DFT results

We ran PET-OMat-S (machine-learned potential) on VRuNi (P-6m2, no. 187) and found that its mean atomic volume is 13 Å3/atom.
We ran WC on YPd2Ge2 (I4/mmm) and found that its mean atomic volume is 18 Å3/atom.
When LuAgCuZn3 (Amm2, no. 38) is calculated with r2SCAN, the mean atomic volume is 16 Å3/atom.
When Sr2MnO4 (I4/mmm) (-1.2% biaxial strain in the (100) plane) is calculated with HSE06 (remark: not the ground state), the mean atomic volume is 13 Å3/atom. In the lab, unstrained Sr2MnO4 (I4/mmm) shows a volume of 12.80 Å³/atom (diffraction).
When wurtzite-derived Zn3MoN4 is calculated with r2SCAN+rVV10, the mean atomic volume is 12 Å3/atom. Experimentally, it has a volume of 12.33 Å³/atom (295 K, diffraction).
We ran r2SCAN+D3(BJ) on ZnSb2Te (R3m, no. 160) and found that its mean atomic volume is 31 Å3/atom.
When CsRb2BiF6 (R3, no. 146) ((0001) biaxial strain, ε = +1%) is calculated with HSEsol, the mean atomic volume is 23 Å3/atom.
We ran PBEsol on Ti2CN (Pmma) and found that its mean atomic volume is 10 Å3/atom.
When O (Cmcm) is calculated with HSE06+D3, the mean atomic volume is 12 Å3/atom.
When W2Mo4RuRh (Pmmm, no. 47) is calculated with optPBE-vdW, the mean atomic volume is 16 Å3/atom.
We ran TM on B2 RuAl (Pm-3m) and found that its mean atomic volume is 13 Å3/atom. Experimentally, it has a volume of 13.39 Å³/atom (diffraction).
When Ag (Fm-3m) (-2% uniaxial strain along [110]) is calculated with PBEsol, the mean atomic volume is 17 Å3/atom. Measurements on unstrained Ag (Fm-3m) find a volume of 16.87 Å³/atom (diffraction).
We ran r2SCAN+SOC on CoSi (Pnma) and found that its mean atomic volume is 11 Å3/atom.
We ran r2SCAN on LiLu2RuO6 (P2_1/c, no. 14) (-0.8% axial strain in the [010] direction) and found that its mean atomic volume is 11 Å3/atom.
We ran PET-OMat-S (machine-learned potential) on Hf2FeCu (Fm-3m, no. 225) and found that its mean atomic volume is 16 Å3/atom.
We ran SevenNet-0 (machine-learned potential) on KNaNb2O6 (Pm, no. 6) ((001) biaxial strain, ε = -0.75%) and found that its mean atomic volume is 13 Å3/atom.
We ran r2SCAN-L on HfNb2C2N (P3m1, no. 156) and found that its mean atomic volume is 11 Å3/atom.
We ran PET-OMAD-S (machine-learned potential) on Ga5P2As2Sb (I-4m2, no. 119) and found that its mean atomic volume is 23 Å3/atom.
We ran r2SCAN on AgSbO3 (C2/m, no. 12) and found that its mean atomic volume is 14 Å3/atom. When AgSbO3 (Fd-3m) is measured, the volume is 13.44 Å³/atom (298 K, diffraction).
We ran LDA on B2CTe (I-42d) and found that its mean atomic volume is 11 Å3/atom.
When Hg6S5Se (P31m, no. 157) is calculated with rev-vdW-DF2, the mean atomic volume is 27 Å3/atom.
We ran HSE06 on ScSbO3 (C2/m, no. 12) and found that its mean atomic volume is 14 Å3/atom.
When AlTaO4 (Cmmm) is calculated with SG4, the mean atomic volume is 10 Å3/atom. In the lab, AlTaO4 (C2/m) shows a volume of 11.73 Å³/atom (diffraction).
We ran HSE06 on Cd2HgSeTeS (C2) and found that its mean atomic volume is 30 Å3/atom.
When SnBrI3 (P2_1, no. 4) (under 4 GPa) is calculated with r2SCAN+D3(BJ) (remark: doubtful), the mean atomic volume is 35 Å3/atom.
When Zr4Sc2C3 (C2/m) is calculated with HSE06, the mean atomic volume is 17 Å3/atom.
When TiNb5W2Al4 (I4mm, no. 107) is calculated with r2SCAN, the mean atomic volume is 17 Å3/atom.
When Nb2WMo (P4/mmm) is calculated with r2SCAN, the mean atomic volume is 17 Å3/atom.
We ran LDA on Ir3Zn (I4/mmm) and found that its mean atomic volume is 14 Å3/atom.
We ran SOGGA on L10 PtPd and found that its mean atomic volume is 15 Å3/atom.
We ran PBEsol on Al4N3P (P3m1, no. 156) (under 3 GPa) and found that its mean atomic volume is 12 Å3/atom.
We ran LDA on MgHgSn2P4 (I-4, no. 82) and found that its mean atomic volume is 24 Å3/atom.